Calculated properties

| crystal | symmetry | system | functional | remark | result | measured |
|---|---|---|---|---|---|---|
| tetragonal MgB2O4 | I4/m, #87 | - | DFT-HSE06 | - | formation energy -2.52 eV/atom | - |
| Cs2CeI6 | P-3m1 | - | SG4 | doubtful | mean electronic relative permittivity 4.743; long-wavelength refractive index (mean over directions) 2.178 | - |
| orthorhombic ordered Mg0.4Cd0.6S0.8Se0.2 | Imm2, #44 | - | PET-OMAD-S (machine-learned potential) | - | shear modulus (Hill average) 16.09 GPa; Young's modulus (Hill average) 44.06 GPa; Poisson's ratio (Hill average) 0.369; longitudinal speed of sound in a polycrystal 4.391 km/s; transverse speed of sound in a polycrystal 2.001 km/s; elastic Debye temperature 231.2 K | - |
| monoclinic ordered GaSe0.5S0.5 | P21/m, #11 | - | MACE-MPA-0+D3(BJ) (machine-learned potential) | - | volume 23.7 Å³/atom | - |
| tetragonal W5Ta | P4/mmm, #123 | (001)-plane biaxial strain: -1% | EAM (force field) | - | volume 16.0 Å³/atom | - |
| Cr2NiB2 | Immm | - | MACE-MPA-0 (machine-learned potential) | - | shear modulus (Hill average) 169.2 GPa; Young's modulus (Hill average) 421.4 GPa; Poisson's ratio (Hill average) 0.245; longitudinal speed of sound in a polycrystal 8.454 km/s; transverse speed of sound in a polycrystal 4.913 km/s; elastic Debye temperature 788.2 K | - |
| Ca2Hf2S3O3 | Fmm2 | - | PBE0 | - | computed smallest direct gap 3.312 eV | - |
| orthorhombic ordered Ga0.75Al0.25P0.25As0.75 | Pmm2, #25 | [100] axis strained uniaxially by +3% | PET-OMat-S (machine-learned potential) | - | energy relative to the unstrained cell 6.452 meV/atom; uniaxial stress, positive in tension 2.951 GPa | - |
| Fe3Co4Sn2 | P-3m1 | - | PBEsol+DMFT | - | largest lasting moment of a d shell in the paramagnet 2.588 μB; largest instantaneous moment of a d shell 2.770 μB | - |
| rhombohedral Zn3V2O8 | R-3m, #166 | - | RS-DDH | - | computed smallest direct gap 5.271 eV | Zn3V2O8 (Cmce): band gap 2.96 eV (powder, UV-vis absorption edge with integrating sphere) |
| Ti2BiAs | R-3m | - | DFT-PBEsol | without LO-TO splitting | highest zone-center phonon 303 cm-1 | - |
| orthorhombic InAl2As3 | Imm2, #44 | ε = +2% along [001], all other strain components zero | DFT-PBEsol | - | mean distance to the nearest neighbour 2.498 Å; shortest distance from As to its first shell of neighbours 2.469 Å; longest distance from As to its first shell of neighbours 2.654 Å | - |
| triclinic ordered MoS0.5Se1.5 | P-1, #2 | - | r2SCAN+rVV10 | - | formation energy -0.71 eV/atom | - |
| monoclinic ordered Mg0.25Zn0.75Se | Cm, #8 | ordered Cm structure with 46% unlike-atom pairs | DFT-HSE06 | - | density 4.644 g/cm³; mean distance to the nearest neighbour 2.481 Å; lattice constant a 13.34 Å; lattice constant b 8.149 Å; lattice constant c 9.706 Å; β of the conventional cell 133.3 ° | - |
| orthorhombic In7Ge5 | Pmm2, #25 | - | DFT-HSE06 | - | computed band gap 0.00 eV | - |
| PtPdGe2 | Pmn21 | - | rev-vdW-DF2 | - | density of states within about 0.2 eV of the Fermi level 0.272 states/eV per atom | - |